Computed values

optB88-vdW gives Ag2PbGeO4 (space group Ama2) a calculated band-gap energy of 1.5 eV.

PBEsol gives HfTi2N3 (space group P-3m1) an average volume per atom of 10 A^3/atom.

SevenNet-l3i5 (machine-learned potential) predicts that YGaAl2N4 (space group P2/m) has a lowest optical-branch frequency at the BZ center (negative for an imaginary mode) of 80.40 cm-1.

PET-MAD-S 1.6 (machine-learned potential) predicts that PtCu2 (space group P-3m1) has an average volume per atom of 13 A^3/atom.

HSE06 gives TiS2 (space group P-3m1) (same cell size and shape as TiSe2) a calculated Eg (direct) of 1.222 eV.

PBE gives Mo4SSe7 (space group P3m1) a calculated band-gap energy of 0.6 eV.

r2SCAN gives KInP2S7 (space group C2) (biaxial ε∥ = +1.5%, (010) plane) an average volume per atom of 26 A^3/atom. When unstrained KInP2S7 (C2) is measured, the volume is 24.74 Å³/atom (diffraction).

LDA gives Sn2SSe (space group Pmn2_1) a calculated Eg (direct) of 0.537 eV.

PET-MAD-S 1.6 (machine-learned potential) gives B4P2AsSb (space group Cm) a formation energy of -0.1 eV per atom.

WC predicts that Li2NbOsO6 (space group R3) (biaxial ε∥ = -2.4%, (0001) plane) has a DOS within ~0.2 eV of EF of 0.414 states/eV per atom, a spin polarization around the Fermi energy of 42.29 % and a highest spin magnetic moment among all atomic sites of 1.119 μ_B.

PBE predicts that Sn2GeSeTe2 (space group P-3m1) (biaxial ε∥ = -1%, (10-10) plane) has a strain energy per atom of 1.728 meV atom⁻¹ and an average in-plane stress (tensile positive) of -0.883 GPa.

PBE+D3(BJ) gives Sb2Se2Te (space group R-3m) (biaxial ε∥ = -2%, (0001) plane) a strain energy per atom of 6.082 meV atom⁻¹ and an average in-plane stress (tensile positive) of -1.766 GPa.

PBEsol predicts that RuPdNi2Si4 (space group Pm) has a cell parameter a of 5.517 Å, a b-axis lattice constant of 3.073 Å, a c of 6.085 Å, a ρ of 7.037 g cm⁻³, a mean NN distance of 2.333 Å and a lattice parameter β (conventional cell) of 90.20 degrees.

r2SCAN gives Ir2NiSi6 (space group Immm) (remark: doubtful: it includes the strain energy of another functional's geometry) a formation energy of -0.5 eV per atom.

SevenNet-0+D3(BJ) (machine-learned potential) gives BiIn2SbTe6 (space group R3m) (biaxial ε∥ = +2%, (001) plane) a strain energy per atom of 3.824 meV atom⁻¹ and an average in-plane stress (tensile positive) of 0.957 GPa.

MACE-MPA-0 (machine-learned potential) gives ScTiCu2 (space group P4/mmm) an average volume per atom of 16 A^3/atom.